DFT results

| compound | space group | system | experiment | theory | average volume per atom [Å^3/atom] |
|---|---|---|---|---|---|
| monoclinic Au₃CuAg₂ | C2/m | [010] axis strained uniaxially by +3% | - | HSE06 | 16.7 |
| hexagonal Zr₂Zn₂GaGe | P6̄m2 | - | - | HSEsol | 16.6 |
| hexagonal Ga₂Sb | P6₃/mmc | [0001] axis strained uniaxially by +1.2% | - | PET-OMAD-S (machine-learned potential) | 21.5 |
| C49 zirconium disilicide | - | - | volume = 16.79 Å³/atom (diffraction) | WC | 16.4 |
| cubic CaMgZnAl | F4̄3m | - | - | PBEsol | 20.6 |
| hexagonal BaPdAs | P6̄m2 | - | - | r2SCAN-L | 26.4 |
| rhombohedral YZnAsS | R3̄m | - | - | PET-OMAD-S+D3(BJ) (machine-learned potential) | 20.5 |
| monoclinic AlInSe₂ | Cm | - | - | MACE-MPA-0 (machine-learned potential) | 24.8 |
| tetragonal Be₂CdZnTe₄ | I4̄ | - | - | PET-OMAD-S (machine-learned potential) | 26.1 |
| SiGe3 | R3m | - | - | LDA | 21.2 |
| monoclinic ZrTi₃Si₄ | Cm | [100] axis strained uniaxially by +2% | - | HSE06 | 15.5 |
| monoclinic Na₂SiN₂ | C2/m | - | - | GAM | 16.6 |